First-principles data

compound  symmetry  system  theory  remark  result  observed
monoclinic Ba<sub>3</sub>LaO<sub>4</sub>  #12  -  GGA-PBEsol  without LO-TO splitting  ω<sub>max</sub>(Γ) 363 cm^-1  -
CaGeO3 perovskite  Pnma  +0.5% uniaxial strain along [001]  r²SCAN  -  V/N 10.4 Å^3/atom  unstrained CaGeO3 (Pnma): volume 10.32 Å³/atom (diffraction)
rhombohedral InGa<sub>2</sub>Se<sub>2</sub>  #160  -  HSE  -  D(E) averaged from about 0.2 eV below to about 0.2 eV above E<sub>F</sub> 0.192 states/eV per atom  -
trigonal Ba<sub>2</sub>SeH<sub>2</sub>  #164  -  GGA-PBEsol  -  c<sub>13</sub> 23.65 GPa; c<sub>33</sub> 60.83 GPa; c<sub>44</sub> 20.83 GPa; Voigt-Reuss-Hill Poisson ratio ν<sub>VRH</sub> 0.266; aggregate compressional wave velocity V<sub>P</sub> 3.625 km s⁻¹; polycrystalline transverse sound velocity 2.045 km s⁻¹  -
tetragonal TiNbIn  #107  -  PET-OMat-S (machine-learned potential)  -  minimum optical phonon frequency ω<sub>min</sub> at the Γ point (imaginary modes negative) 159.5 cm^-1  -
InAl4Sb5  Cm  -  r2SCAN+rVV10+SOC  -  enthalpy of formation -0.23 eV atom⁻¹  -
cubic ZrNbGa<sub>4</sub>  #216  -  DFT-LDA  -  calculated electronic band gap 0.00 eV  -
hexagonal CdYAl  #194  -  OFR2  -  D(E) averaged from about 0.2 eV below to about 0.2 eV above E<sub>F</sub> 0.660 states/eV per atom  -
monoclinic GeSi<sub>3</sub>O<sub>8</sub>  #12  at the lattice parameters of SnSi<sub>3</sub>O<sub>8</sub>  HSE  -  calculated smallest valence-to-conduction band gap at the same k-point 4.850 eV  -
hexagonal NaCaAt<sub>3</sub>  #194  -  HSE  -  calculated electronic band gap 2.46 eV  -
tetragonal Pd<sub>2</sub>PtAl  #123  -  GGA-PBEsol  -  enthalpy of formation -0.57 eV atom⁻¹  -
Hf3SeS4Te  P1  -  r2SCAN+rVV10  doubtful: it includes the strain energy of another functional's geometry  enthalpy of formation -1.67 eV atom⁻¹  -
orthorhombic K<sub>2</sub>AuBi  #63  -  DFT-LDA  -  enthalpy of formation -0.42 eV atom⁻¹  -
Pb3Ge5  Amm2  +2.25% biaxial strain in the (010) plane, other dimensions held  r²SCAN  -  minimum optical phonon frequency ω<sub>min</sub> at the Γ point (imaginary modes negative) 28.27 cm^-1  -
Mg2C3  C2/m  +1.2% uniaxial strain along [001]  DD-RSH-CAM  -  calculated electronic band gap 2.56 eV  -
rock-salt MgSe  #225  uniaxial [111] strain of -2%  PBEsol on HSE06 bands + spin-orbit coupling  -  direction-averaged μ<sub>e</sub> at 300 K 146.1 cm² V⁻¹ s⁻¹; electron mobility along the stress direction at 300 K 140.3 cm² V⁻¹ s⁻¹; mean electron mobility transverse to the applied stress at 300 K 148.9 cm² V⁻¹ s⁻¹; hole mobility μ<sub>h</sub> at 300 K (averaged over directions) 41.22 cm² V⁻¹ s⁻¹; μ<sub>h</sub> along the stress axis at 300 K 82.71 cm² V⁻¹ s⁻¹; average hole mobility perpendicular to the stress at 300 K 20.48 cm² V⁻¹ s⁻¹  -